{"compound": "BaLaCuS2Se", "space_group": "Cmcm, #63", "system": "neutral antisite selenium on the sulfur sublattice (SeS), supercell of 36 atoms", "method": "DFT-LDA", "calculated largest energy gap near the Fermi level [eV]": 1.213, "calculated E_LUMO − E_HOMO [eV]": 1.213}
{"compound": "K2TlInO4", "space_group": "P2/m, #10", "system": "neutral thallium vacancy (VTl), supercell of 32 atoms", "method": "DD-r2SCANH", "calculated largest energy gap near the Fermi level [eV]": 1.306, "calculated E_LUMO − E_HOMO [eV]": 0.645, "cell spin magnetic moment [Bohr magnetons]": 3, "largest local magnetic moment (spin contribution) [Bohr magnetons]": 0.874}
{"compound": "In6Ga2TeSe7", "system": "neutral In vacancy (site 3 of 6) in a sheet, 32-atom cell", "method": "MS1", "calculated largest energy gap near the Fermi level [eV]": 0.924, "calculated E_LUMO − E_HOMO [eV]": 0.000}
{"compound": "Ba5Ta4O15", "space_group": "P-3m1", "system": "Ir substituting for Ta (3-fold site), 1 in 4", "method": "HSE", "remark": "doubtful", "calculated largest energy gap near the Fermi level [eV]": 1.198, "expt.": "undoped Ba5Ta4O15 (layered perovskite type, P-3m1): band gap = 3.9 eV (powder)"}
{"compound": "Cu2ZrS3", "system": "selenium at the sulfur position (SeS) (next to 2 Cu and 2 Zr) in a sheet, 1/18 substitution", "method": "HSE", "calculated largest energy gap near the Fermi level [eV]": 1.494, "calculated E_LUMO − E_HOMO [eV]": 1.494}
{"compound": "RbAlC2O6", "space_group": "R-3, #148", "system": "cobalt at the aluminum position (CoAl), 1/4 substitution", "method": "r2SCAN+rVV10", "calculated largest energy gap near the Fermi level [eV]": 2.134, "calculated E_LUMO − E_HOMO [eV]": 1.002}
{"compound": "HfSi2C3", "space_group": "P3m1", "system": "Ta substituting for Si (site 3 of 4), 1 in 16", "method": "HSE", "calculated largest energy gap near the Fermi level [eV]": 1.546, "calculated E_LUMO − E_HOMO [eV]": 0.264, "cell spin magnetic moment [Bohr magnetons]": 1, "largest local magnetic moment (spin contribution) [Bohr magnetons]": 0.154}
{"compound": "Mg2Pb5S7", "space_group": "C2/m, #12", "system": "neutral sulfur self-interstitial (S(i)), supercell of 42 atoms", "method": "vdW-DF3-opt1", "calculated largest energy gap near the Fermi level [eV]": 0.294, "calculated E_LUMO − E_HOMO [eV]": 0.294}
{"compound": "ordered In0.25Ga0.75N", "space_group": "Pmm2, #25", "system": "carbon at the nitrogen position (CN) (next to 2 Ga and 2 In), 1/16 substitution", "method": "GW (G0W0 from r2SCAN)", "calculated largest energy gap near the Fermi level [eV]": 0.981, "calculated E_LUMO − E_HOMO [eV]": 0.981, "expt.": "In0.25Ga0.75N (alloy, P63mc): band gap = 2.55 eV (film, 105 nm, 295 K, optical transmission)"}
{"compound": "In2STe2", "space_group": "Fdd2", "system": "neutral In vacancy, 30-atom cell", "method": "DSH", "calculated largest energy gap near the Fermi level [eV]": 1.872, "calculated E_LUMO − E_HOMO [eV]": 1.872, "cell spin magnetic moment [Bohr magnetons]": 1, "largest local magnetic moment (spin contribution) [Bohr magnetons]": 0.394}
{"compound": "wurtz-stannite Cu2HgSiS4", "system": "antimony at the mercury position (SbHg), 1/4 substitution", "method": "HSE", "remark": "doubtful", "calculated largest energy gap near the Fermi level [eV]": 0.782}
{"compound": "ordered Cd0.375Hg0.5Zn0.125Te", "space_group": "Pm, #6", "system": "neutral tellurium vacancy (VTe) (site 6 of 8), supercell of 32 atoms", "method": "HSE", "calculated largest energy gap near the Fermi level [eV]": 0.938, "calculated E_LUMO − E_HOMO [eV]": 0.938}
{"compound": "Sr2HfPbO6", "space_group": "P2_1/c, #14", "system": "nitrogen at the oxygen position (NO) (site 2 of 3), 1/24 substitution", "method": "HSE", "calculated largest energy gap near the Fermi level [eV]": 2.397, "calculated E_LUMO − E_HOMO [eV]": 2.397, "cell spin magnetic moment [Bohr magnetons]": 1, "largest local magnetic moment (spin contribution) [Bohr magnetons]": 0.751}
{"compound": "ordered Ba0.25Sr0.75ZrO3", "space_group": "Pm, #6", "system": "lanthanum at the zirconium position (LaZr) (site 1 of 2), 1/8 substitution", "method": "B3LYP", "calculated largest energy gap near the Fermi level [eV]": 4.496, "calculated E_LUMO − E_HOMO [eV]": 0.000, "cell spin magnetic moment [Bohr magnetons]": 1, "largest local magnetic moment (spin contribution) [Bohr magnetons]": 0.225}
{"compound": "gittinsite (CaZrSi2O7)", "method": "HSE", "calculated largest energy gap near the Fermi level [eV]": 6.622, "calculated E_LUMO − E_HOMO [eV]": 6.622}
{"compound": "InGa2Al5N8", "space_group": "P-4m2", "system": "neutral Ga vacancy, 32-atom cell", "method": "HSE", "calculated largest energy gap near the Fermi level [eV]": 1.580, "calculated E_LUMO − E_HOMO [eV]": 1.184, "cell spin magnetic moment [Bohr magnetons]": 3, "largest local magnetic moment (spin contribution) [Bohr magnetons]": 0.620}
{"compound": "bismuth tantalate", "space_group": "P-1, #2", "method": "r2SCAN+D3(BJ)", "calculated largest energy gap near the Fermi level [eV]": 3.352, "calculated E_LUMO − E_HOMO [eV]": 3.352, "expt.": "band gap = 3.06 eV (powder, UV-vis diffuse reflectance)"}
{"compound": "Li2BiSbTe4", "space_group": "P2/m, #10", "system": "neutral antisite antimony on the tellurium sublattice (SbTe) (next to 2 Bi, 3 Li and 1 Sb), supercell of 32 atoms", "method": "r²SCAN", "calculated largest energy gap near the Fermi level [eV]": 1.047, "calculated E_LUMO − E_HOMO [eV]": 0.000}
{"compound": "RbMgIrCl6", "space_group": "P312, #149", "system": "neutral rubidium self-interstitial (Rb(i)), supercell of 27 atoms", "method": "B1WC", "calculated largest energy gap near the Fermi level [eV]": 2.536, "cell spin magnetic moment [Bohr magnetons]": 1, "largest local magnetic moment (spin contribution) [Bohr magnetons]": 0.228}
{"compound": "NaAlP2Se6", "system": "sheet", "method": "r2SCAN+rVV10", "calculated largest energy gap near the Fermi level [eV]": 2.666, "calculated E_LUMO − E_HOMO [eV]": 2.666}
{"compound": "BaTeS3", "space_group": "Pnma, #62", "system": "strontium at the barium position (SrBa), 25% Sr substitution", "method": "HSE", "calculated largest energy gap near the Fermi level [eV]": 2.701, "calculated E_LUMO − E_HOMO [eV]": 2.701}
{"compound": "indium monosulfide", "space_group": "Pnnm, #58", "system": "mercury at the indium position (HgIn), 1/16 substitution", "method": "HSE", "calculated largest energy gap near the Fermi level [eV]": 1.677, "calculated E_LUMO − E_HOMO [eV]": 0.000, "expt.": "undoped InS (Pnnm): band gap = 1.9 eV (single crystal, 300 K, optical measurements)"}
{"compound": "antifluorite sodium selenide", "system": "neutral sodium vacancy (VNa), supercell of 24 atoms", "method": "TASK", "calculated largest energy gap near the Fermi level [eV]": 4.672, "calculated E_LUMO − E_HOMO [eV]": 0.000}
{"compound": "MgMn2Cl6", "space_group": "C2/m", "system": "neutral Mn vacancy, 36-atom cell", "method": "HSE", "remark": "not the ground state", "calculated largest energy gap near the Fermi level [eV]": 2.252, "calculated E_LUMO − E_HOMO [eV]": 1.254, "cell spin magnetic moment [Bohr magnetons]": 33, "largest local magnetic moment (spin contribution) [Bohr magnetons]": 4.601}